Computed values

mBEEF gives Ga7P3As2Sb2 [R3m] (+2.4% shear strain between [11-20] and [0001]) a calculated electronic band gap of 0.00 eV. hybrid DFT (HSE06) predicts that LiAgGa2Te4 [I-4, #82] has a calculated electronic band gap of 1.90 eV. r2SCAN0 predicts that wurtzite InP (-4.5% biaxial strain parallel to (10-10)) has a calculated electronic band gap of 2.18 eV. In experiments on InP (P63mc), the band gap is 1.42 eV (nanostructure, 300 K, photoluminescence). DFT (r2SCAN) predicts that Rb2PbSe2O8 [R-3m, #166] has a calculated electronic band gap of 4.29 eV. hybrid DFT (HSE06) gives W6IrNi [Pm-3, #200] a calculated electronic band gap of 0.00 eV. DD-RSH-CAM gives VOCl2Br [C2/m, #12] a calculated electronic band gap of 2.24 eV. M06-SX gives Li3InAl2Se6 [I-4, #82] a calculated electronic band gap of 3.63 eV. hybrid DFT (HSE06) predicts that Ti3Al [I4/mmm, #139] (in the Ti3In lattice) has a calculated electronic band gap of 0.00 eV. As measured, unstrained Ti3Al (P63/mmc) has a band gap of 0 eV (metallic, no gap). hybrid DFT (HSE06) predicts that SrCaAuSb [F-43m, #216] has a calculated electronic band gap of 0.70 eV. vdW-DF-C09 predicts that KLiCu2Br4 [I222, #23] has a calculated electronic band gap of 1.78 eV. hybrid DFT (HSE06) gives LaYGeSe [R3m, #160] a calculated electronic band gap of 0.00 eV. HISS gives W2IrCu [Fmmm, #69] a calculated electronic band gap of 0.00 eV. PBEsol+D3(BJ) predicts that InPS3Se [P1] (+3% uniaxial strain along [001]) has a calculated electronic band gap of 2.00 eV. hybrid DFT (HSE06) gives Mg2SnGeN4 [I-4, #82] a calculated electronic band gap of 3.00 eV. DFT (r2SCAN) predicts that HfAu2Cu [P4/mmm, #123] (in the TaAu2Cu lattice) has a calculated electronic band gap of 0.00 eV. sX-LDA predicts that MgHf2C [P6_3/mmc, #194] has a calculated electronic band gap of 0.00 eV.